PET-OMAD-S (machine-learned potential) gives Cd2HgS2Se (P1) a ΔEf of -0.40 eV atom⁻¹.

SevenNet-l3i5+D3(BJ) (machine-learned potential) gives Al4P3As (P3m1) a c44 of 30.14 GPa, a νH of 0.315, an estimated Vickers hardness (empirical correlation) of 5.698 GPa, a longitudinal wave velocity of the polycrystalline aggregate of 7.125 km/s, a transverse acoustic velocity vT in polycrystalline form of 3.703 km/s and a Debye temperature derived from elastic moduli of 448.6 K.

r2SCAN+D3(BJ) gives SrCaBr2 (R-3m) a calculated bandgap of 0.00 eV.

When TeO3 (R-3c) is measured, the band gap is 3.1 eV (reanalysis of a published diffuse reflectance spectrum). HSE gives TeO3 (R-3c) a calculated bandgap of 3.00 eV.

r²SCAN predicts that CaGeTe2 (R-3m) (under 3 GPa) (remark: without LO-TO splitting) has a highest optical phonon frequency at Γ of 211 cm-1.

GGA-PBEsol gives RhAgCu2 (Pmm2) a lowest Γ-point phonon frequency excluding acoustic modes (imaginary reported as negative) of 81.75 cm-1, an electron-phonon interaction constant lambda of 0.271 and an electronic mean free path ℓ at 300 K of 8.512 nm.

PET-OMat-S (machine-learned potential) gives Ca3NbN3 (Cmcm) an atomic volume of 17.3 Å3/atom.

HSE06+D3(BJ) predicts that Te2Se (R3m) (-3% biaxial strain parallel to (0001), zero out-of-plane strain) has a calculated bandgap of 0.67 eV.

PBEsol+DMFT predicts that Mn2Ga2Ge (P-3m1) has a long-time d-shell moment in the paramagnet (maximum over sites) of 2.072 Bohr magnetons and a largest instantaneous d-electron local moment of 2.705 Bohr magnetons.

PET-OMat-S (machine-learned potential) gives Al2RuCu (Fm-3m) (on the lattice of Ti2RuCu) (remark: without LO-TO splitting) a highest optical phonon frequency at Γ of 261 cm-1.

HSE predicts that InGa3P3As (R3m) (-1.5% biaxial strain in the (0001) plane) (remark: without LO-TO splitting) has a highest optical phonon frequency at Γ of 379 cm-1.

HSE predicts that InAl4P5 (Cm) has a ΔEf of -0.65 eV atom⁻¹.

GGA-PBEsol gives CaRuNiSi2 (I-4m2) a c33 of 196.2 GPa, a c44 of 81.51 GPa, an intraband plasma frequency ωp (isotropic average) of 4.264 eV, an in-plane Drude plasma frequency of 3.994 eV, a Drude plasma frequency for light polarized along c of 4.759 eV and an orientationally averaged ρλ figure of merit of 15.18 10⁻¹⁶ Ω m².

HSE predicts that Ta3NbW2Mo2 (Pmm2) (remark: doubtful: it includes the strain energy of another functional's geometry) has a ΔEf of -0.14 eV atom⁻¹.

SG4 predicts that FrScSe2 (P63/mmc) has a bulk elastic modulus of 42 GPa.

HSE gives CsICl2 (R-3m) a calculated bandgap of 3.55 eV.

PET-OMat-S (machine-learned potential) predicts that Sc4Sb2AsTe (Cmmm) has an atomic volume of 24.3 Å3/atom.

HSE predicts that Sc3Pb (Pm-3m) has a ΔEf of -0.28 eV atom⁻¹.

rev-vdW-DF2 predicts that Hf4SnPbAs6 (I-42m) has a ΔEf of -0.50 eV atom⁻¹.

MACE-MPA-0 (machine-learned potential) gives MgTaZn (P4/nmm) an atomic volume of 17.7 Å3/atom.

LDA (VWN) predicts that V2MoCr (Cmmm) has a density of states within about 0.4 eV of the Fermi energy of 0.866 states/eV per atom.

WC gives Mg2Cd2SeTe3 (Amm2) (remark: doubtful: it includes the strain energy of another functional's geometry) a ΔEf of -0.66 eV atom⁻¹.

HSE predicts that BeTe (Fm-3m) (remark: doubtful: it includes the strain energy of another functional's geometry) has a ΔEf of 0.09 eV atom⁻¹.

PET-MAD-S 1.6 (machine-learned potential) gives PbZn5S4Te2 (Cm) an atomic volume of 24.4 Å3/atom.

r2SCAN+D3(BJ) gives RhO2 (R-3m) a density of states within about 0.4 eV of the Fermi energy of 0.785 states/eV per atom and a highest Γ-point phonon frequency of the simulation cell of 544.6 cm-1.

r²SCAN predicts that VNb2 (P-3m1) has an atomic volume of 16.5 Å3/atom.

r²SCAN gives Na2Li4PSb (Pmm2) (remark: without LO-TO splitting) a highest optical phonon frequency at Γ of 460 cm-1.

In the lab, unstrained BaTiO3 (Amm2) shows a highest zone-centre phonon of 532 cm⁻¹ (Raman scattering). GGA-PBEsol gives orthorhombic perovskite BaTiO3 (+1.5% shear deformation between [010] and [001]) (remark: without LO-TO splitting) a highest optical phonon frequency at Γ of 521 cm-1.

r²SCAN gives Y4SeS3Cl4 (Fmm2) (remark: doubtful: it includes the strain energy of another functional's geometry) a ΔEf of -2.49 eV atom⁻¹.

GGA-PBEsol gives Ag2InGaS4 (I-42m) (remark: doubtful: two programs disagree under PBEsol) a lattice contribution to the c-axis thermal conductivity at 300 K of 1.242 W/(m K).

r²SCAN gives Sc3GaO (Pm-3m) an atomic volume of 16.3 Å3/atom.

HSE predicts that HgBeZn2S2Se2 (P2) (+3% shear deformation between [001] and [010]) (remark: without LO-TO splitting) has a highest optical phonon frequency at Γ of 474 cm-1.